DFT results

Q: What does HSE06 give for alpha-lithium ditellurite?
A: The calculated Eg is 4.45 eV.

Task: estimate the HSE06 result for niobium tetrachloride (space group No. 12).
Answer: calculated Eg 2.02 eV

Q: What does r2SCAN+rVV10 give for KAc2SbTe5 (space group No. 25)?
A: The calculated Eg is 0.00 eV.

When Bi0.5Na0.5TiO3 (rhombohedral perovskite, R3c) is measured, the band gap is 3.3 eV.
Task: estimate the an optimally tuned hybrid with spin-orbit coupling result for sodium bismuth titanate (space group No. 146).
Answer: calculated Eg 4.11 eV

In the lab, CaCl2 (Pnnm) shows a band gap of 10.5 eV (single crystal, XPS and quantum yield).
Q: What does HSE06 give for calcium chloride (space group No. 65)?
A: The calculated Eg is 6.07 eV.

Q: What does HSE06 give for Cs3CrN3 (space group No. 12)?
A: The calculated Eg is 1.77 eV.

Measurements on BiTeI (P3m1) find an optical gap of 0.39 eV (295 K, absorption).
Task: estimate the HSE06 result for bismuth telluroiodide (space group No. 62).
Answer: calculated Eg 1.71 eV

Q: What does HSE06 give for CsAuF2 (space group No. 123)?
A: The calculated Eg is 3.91 eV.

Experiment gives LiGaO2 (Pna21) a band gap of 5.6 eV (powder, optical band gap).
Q: What does r2SCAN give for α-lithium gallate?
A: The calculated Eg is 4.83 eV.

Task: estimate the r2SCAN+rVV10 result for Ba2HgO2I2 (space group No. 12).
Answer: calculated Eg 3.62 eV

When Sr2MoO4 (I4/mmm) is measured, the band gap is 0 eV (a metal, no gap).
Task: estimate the r2SCAN+rVV10 result for Ruddlesden-Popper Sr2MoO4.
Answer: calculated Eg 0.00 eV

Task: estimate the r2SCAN+rVV10 result for KGa2AsSe2 (space group No. 115).
Answer: calculated Eg 1.22 eV

Measurements on GaSe (ε) find a band gap of 2.0 eV (298 K, direct).
Task: estimate the DD-r2SCANH with spin-orbit coupling result for γ′-gallium selenide (space group No. 166).
Answer: calculated Eg 2.05 eV

Q: What does r2SCAN give for half-Heusler YAuSn (space group F-43m)?
A: The calculated Eg is 0.13 eV.

Q: What does HSE06 give for RbAg2PS4 (space group No. 121)?
A: The calculated Eg is 2.27 eV.

Task: estimate the r2SCAN+rVV10 result for Sc3RhC4 (space group No. 71).
Answer: calculated Eg 0.00 eV

Q: What does r2SCAN+rVV10 give for NaNbN2 (space group P63/mmc)?
A: The calculated Eg is 1.29 eV.

Q: What does HSE06 give for MgBe2Br6 (space group No. 25)?
A: The calculated Eg is 5.20 eV.

Q: What does HSE06 give for CaGeI4 (space group No. 51)?
A: The calculated Eg is 1.60 eV.

Task: estimate the HSE06 result for lithium azide (space group No. 12).
Answer: calculated Eg 5.04 eV

Task: estimate the r2SCAN result for Nb3Co2B6 (space group No. 12).
Answer: calculated Eg 0.00 eV

Q: What does HSE06 give for Sr3Ca2SnS6 (space group No. 1)?
A: The calculated Eg is 2.47 eV.

Measurements on Rh2O3 (I, R-3c) find a band gap of 1.4 eV.
Q: What does HSE06 give for rhodium(III) oxide(II)?
A: The calculated Eg is 2.54 eV.

Task: estimate the r2SCAN result for Mg4HgIn (space group No. 123).
Answer: calculated Eg 0.00 eV